{"formula": "LaCoAl4", "sg": "Pmma", "xc": "r2SCAN meta-GGA", "resistivity times mean free path along worst axis [×10⁻¹⁶ Ω m²]": 78.1}
{"formula": "Tb4Sb3", "sg": "I-43d", "xc": "r2SCAN+rVV10", "volume [Å³/atom]": 27.5, "measured": "volume 27.44 Å³/atom (diffraction)"}